Computed values

LaZnGa in Ima2
functional: PET-OMat-S (machine-learned potential)
bulk modulus: 52 GPa

trigonal Mn2Ga3 in P-3m1
functional: PET-OMat-S (machine-learned potential)
bulk modulus: 88 GPa

tetragonal SrPdGe3 in I4mm
functional: r²SCAN
bulk modulus: 80 GPa

cubic NbSb in P2_13
functional: HSE
bulk modulus: 153 GPa

monoclinic LiLu2NbO6 in P2_1/c
functional: GGA-PBEsol
bulk modulus: 102 GPa

Bi2Se2Te in Pm
functional: r²SCAN+D3(BJ)
bulk modulus: 31 GPa

tetragonal MgBeGe2P4 in I-4
functional: r²SCAN
bulk modulus: 81 GPa

trigonal CsK5P2 in P3m1, on the lattice of RbK5P2
functional: PET-OMat-S (machine-learned potential)
bulk modulus: 14 GPa

tetragonal CsRb3S2 in P-4m2
functional: GGA-PBEsol
bulk modulus: 17 GPa

orthorhombic Ta5WCo6 in Immm, on the lattice of Ta5WMo6
functional: GGA-PBEsol
bulk modulus: 96 GPa

orthorhombic Li5MnPt6 in Immm
functional: SevenNet-0 (machine-learned potential)
remark: not the ground state
bulk modulus: 109 GPa

monoclinic NaRuO3 in P2_1/c
functional: GGA-PBEsol
bulk modulus: 36 GPa

tetragonal La2Y2Ge2O in I4/mmm
functional: SevenNet-0 (machine-learned potential)
bulk modulus: 75 GPa

Nb2MoNi in Fm-3m
functional: GGA-PBEsol
bulk modulus: 216 GPa

tetragonal Cs2TeCl4I2 in I4/m
functional: r²SCAN
bulk modulus: 12 GPa

cubic Sc2Pt6B in Fm-3m
functional: MACE-MPA-0 (machine-learned potential)
remark: doubtful: the cell is unstable against strain in DFT
bulk modulus: 207 GPa

zinc-blende GaSb
functional: GGA-PBEsol
bulk modulus: 52 GPa
experiment: bulk modulus 56.1 GPa (4-coordinated)

rhombohedral CrTi5HfN7 in R3m
functional: PET-OMat-S (machine-learned potential)
bulk modulus: 259 GPa

orthorhombic Sc3BiTe2 in Immm
functional: PET-OMAD-S (machine-learned potential)
bulk modulus: 73 GPa

rhombohedral MgCd2Sn2S5 in R-3m, on the lattice of MgCd2Sn2Se5
functional: GGA-PBEsol
bulk modulus: 41 GPa

trigonal CdGeTeO6 in P312
functional: SevenNet-l3i5 (machine-learned potential)
bulk modulus: 110 GPa

cubic TiTcNiAl in F-43m, on the lattice of TiTcPtAl
functional: PET-OMat-S (machine-learned potential)
bulk modulus: 130 GPa

rhombohedral LiN3 in R-3m
functional: MACE-MPA-0 (machine-learned potential)
remark: doubtful: the cell is unstable against strain in DFT
bulk modulus: 34 GPa
experiment: LiN3 (C2/m): bulk modulus 19.1 GPa (equation of state)

hexagonal Mn3Ir in P6_3/mmc, at 2 GPa
functional: GGA-PBEsol
bulk modulus: 339 GPa

trigonal Mg3Cu2Cd2P4 in P-3m1
functional: PET-OMat-S (machine-learned potential)
bulk modulus: 72 GPa

MgLi2SiS4 in Aem2
functional: PET-OMat-S (machine-learned potential)
bulk modulus: 31 GPa

rhombohedral Hg2RhAl3 in R-3m, at 10 GPa
functional: HSE
bulk modulus: 145 GPa

hexagonal Zr6RuIn2 in P-62m
functional: HSEsol
bulk modulus: 112 GPa

Pd5Si2 in C2/c
functional: MACE-MPA-0 (machine-learned potential)
bulk modulus: 141 GPa

monoclinic Sc2SSe2 in C2/m
functional: PET-MAD-S 1.6 (machine-learned potential)
bulk modulus: 52 GPa

Ti3Ag3Au in Cmmm
functional: MACE-MPA-0 (machine-learned potential)
bulk modulus: 122 GPa

orthorhombic FeCu4CoAl6 in Amm2
functional: PET-OMat-S (machine-learned potential)
bulk modulus: 130 GPa